Simulation summary

formula & space group & functional & volume per atom [A^3/atom] & measured \\
\hline
AgV$_{4}$Te$_{8}$ & R$\bar{3}$m & r2SCAN+rVV10 & 26.6 & - \\
Ca$_{6}$RuSb$_{2}$ & P$\bar{6}$2m & r2SCAN+rVV10 & 28.7 & - \\
Ti5RhGa2 & I4/mmm & r2SCAN & 15.6 & - \\
C12H18N8O2 & P-1 & r2SCAN+rVV10 & 9.0 & volume = 9.44 Å³/atom (123 K, diffraction) \\
Co6Zn5Ge & P2/m & r2SCAN & 12.2 & - \\
ScRhAgAu & Pmmm & r2SCAN & 16.5 & - \\
Ta4W3Ru & Pmmm & r2SCAN & 16.5 & - \\
Sr$_{2}$AgIn$_{6}$ & C2/m & r2SCAN & 27.5 & - \\
NiIrIn$_{2}$ & P4/mmm & r2SCAN & 16.0 & - \\
Ce$_{2}$CdN$_{2}$Te$_{2}$ & P4$_{2}$/nmc & r2SCAN & 23.6 & - \\
Na$_{2}$BiInTe$_{4}$ & P2/m & r2SCAN+rVV10 & 31.0 & - \\
Ba2RuO5 & P4/mmm & r2SCAN & 16.6 & - \\
Hf$_{4}$ZrGa & C2/m & r2SCAN & 20.9 & - \\
BaSrGe & P4/nmm & r2SCAN & 37.7 & - \\
Hf3Fe4P4 & Immm & r2SCAN & 13.8 & - \\
Zr$_{2}$Co$_{3}$Si$_{5}$ & Ibam & r2SCAN & 13.6 & - \\
Mg$_{4}$Ir$_{7}$Si$_{6}$ & Im$\bar{3}$m & r2SCAN & 14.8 & - \\
La$_{5}$As$_{2}$O$_{10}$Cl & C2/m & r2SCAN & 16.8 & - \\
Am$_{2}$SiO$_{4}$(CO$_{3}$) & P$\bar{1}$ & r2SCAN & 12.2 & - \\
ScPd$_{6}$Bi & P4/mmm & r2SCAN & 16.4 & - \\
ScFeRh$_{2}$ & P4/mmm & r2SCAN & 14.8 & - \\
Y4Mg3Ir2 & P2/m & r2SCAN & 25.0 & - \\
LaFeNiSi$_{2}$ & I$\bar{4}$m2 & r2SCAN & 16.7 & - \\
V$_{2}$Ir$_{5}$Pt & Amm2 & r2SCAN & 13.9 & - \\
Ca$_{3}$MgAg$_{4}$ & P4/mmm & r2SCAN & 23.4 & - \\
Pt3CuAl2 & P4/mmm & r2SCAN & 14.0 & - \\
Sr$_{2}$Au$_{4}$Zn$_{3}$Ge & P$\bar{4}$m2 & r2SCAN & 21.3 & - \\
RhIrP & F$\bar{4}$3m & r2SCAN & 14.1 & - \\
YTe & P4/nmm & r2SCAN+rVV10 & 28.8 & YTe (Fm-3m): volume = 28.57 Å³/atom (diffraction) \\
KPu3Cl8 & Pm-3m & r2SCAN+rVV10 & 27.0 & - \\
TiTa$_{2}$Cr & P4/mmm & r2SCAN & 16.1 & - \\
LaMnSe$_{3}$ & Pnma & r2SCAN & 23.2 & - \\